Simulation summary

Calculations on Cu2CdSiSeS3 (#1) with DFT (r2SCAN) yield a ρ of 4.598 g/cm3, a mean NN distance of 2.255 Å, a lattice parameter a of 5.413 Å, a lattice constant b of 5.437 Å, a unit-cell parameter c of 6.618 Å and a ⟨d_NN⟩ (Si site, 4-fold coordination) of 2.190 Å. Calculations on GdSbO4 (#88) with MACE-MPA-0+D3(BJ) (machine-learned potential) yield a V/N of 13 Å³ per atom. Calculations on Cr4TiC5 (#166) with hybrid DFT (HSE06) yield a calculated VBM–CBM gap of 0.0 eV. Calculations on RbKSrCr2O8 (R3m) (+4.5% biaxial strain in the (0001) plane) with r2SCAN+rVV10 (remark: doubtful) yield a hole effective mass (harmonic mean over directions) of 3.330 mₑ. Calculations on C4O6 (P21/c) with LMBJ (remark: doubtful) yield a hole effective mass (harmonic mean over directions) of 7.135 mₑ. With rev-vdW-DF2, we obtain for TiSeS4 (P2/m) (-3.6% biaxial strain in the (100) plane, other dimensions held) an absorption edge at α = 10 μm⁻¹ of 0.918 eV, a reflectance at 589 nm of 43.18 %, an index of refraction n for 589 nm light of 3.774, a k at 589 nm of 1.944, an index of refraction n for 193 nm light of 0.724 and a k at 193 nm of 1.930. Calculations on HfTaTeSSe2 (#12) (ε_biax = -0.8% in the (010) plane) with DFT (LDA) yield a DOS within ~0.4 eV of E_F of 0.412 states/eV per atom. With PET-OMat-S (machine-learned potential), we obtain for MnFeHfSi2 (#119) a Voigt–Reuss–Hill shear modulus of 74.26 GPa, an E_Hill of 194.6 GPa, a C11 of 232.7 GPa, a C12 of 151.5 GPa, a C13 of 125.6 GPa and a C33 of 269.0 GPa. With DFT (PBEsol), we obtain for Zr2WTi2C5 (#160) (+2% strain along [0001], no Poisson relaxation) a DOS within ~0.2 eV of E_F of 0.244 states/eV per atom, a strain energy E_s of 6.567 meV per atom and a uniaxial stress σ (positive in tension) of 9.625 GPa. Calculations on TiRuRhIn (#216) with LDA (VWN) yield a DOS within ~0.2 eV of E_F of 0.159 states/eV per atom and a Fermi velocity averaged over the Fermi surface of 3.354 10⁵ m/s. Calculations on RbHgTlCl6 (#149) with DFT (PBEsol) yield a calculated minimum direct band gap of 2.101 eV. With PBEsol+D3(BJ), we obtain for C5H9NO3S (P1) (at 1.5 GPa) a calculated VBM–CBM gap of 3.9 eV. With r2SCAN+rVV10, we obtain for Ni5Pd (#123) a V/N of 11 Å³ per atom. Calculations on ZrTiVS6 (#8) (constrained to the ZrTiVSe6 lattice) with PBEsol+DMFT yield a calculated VBM–CBM gap of 0.0 eV. With DFT (r2SCAN), we obtain for monoclinic AgCNS (uniaxial strain ∥ [100]: -3%) a lattice parameter a of 8.403 Å, a lattice constant b of 8.186 Å, a unit-cell parameter c of 8.260 Å, a ρ of 3.886 g/cm3, a mean NN distance of 1.524 Å and a minimum first-shell coordination distance d_min of S of 1.638 Å. When AgCNS (C2/c) is measured, a = 8.792, b = 7.998, c = 8.207 Å (293 K, X-ray diffraction, on the paper's own axes). When unstrained AgCNS (C2/c) is measured, the density is 3.746 g/cm³. With SevenNet-0 (machine-learned potential), we obtain for ZnAl4Sb4S (R3m) a Voigt–Reuss–Hill shear modulus of 17.54 GPa, an E_Hill of 46.91 GPa, a C11 of 73.44 GPa, a C12 of 37.88 GPa, a C13 of 33.01 GPa and a C33 of 77.20 GPa. Calculations on Lu2S3 (Pnma) (+2% uniaxial strain along [001]) with DFT (r2SCAN) yield a m_e* of 0.44 mₑ. With DFT (r2SCAN), we obtain for a sheet of Sb2S3 (+0.8% uniaxial strain along a shortest lattice vector) an electron affinity χ of 4.1 eV. With EAM (force field), we obtain for Pt7Pb (#225) (ε_biax = -1% in the (110) plane) a strain energy E_s of 0.485 meV per atom and a mean in-plane normal stress in the tension-positive convention of -0.396 GPa. Calculations on 3R-MoS2 with r2SCAN+D3(BJ) yield a hole effective mass (harmonic mean over directions) of 0.708 mₑ. Experimentally, MoS2 (2H, P63/mmc) has a hole mass of 0.8 m_e (in the basal plane, 20 K, ARPES). Calculations on zinc-blende TaC with DFT (r2SCAN) yield a DOS within ~0.2 eV of E_F of 0.318 states/eV per atom and a Fermi velocity averaged over the Fermi surface of 7.666 10⁵ m/s. Calculations on Ni6Al5Ge (#65) with DFT (PBEsol) (remark: without LO-TO splitting) yield a highest Γ-point phonon frequency of 364 cm-1. Calculations on B5P2Bi2Sb (#160) (ε_biax = -3.6% in the (11-20) plane) with r2SCAN+D3(BJ) yield a V/N of 15 Å³ per atom. With r2SCAN+D3(BJ), we obtain for HfV2SnS8 (#10) (antiferromagnetic order between adjacent (001) planes) a ρ of 4.483 g/cm3 and a mean NN distance of 2.427 Å.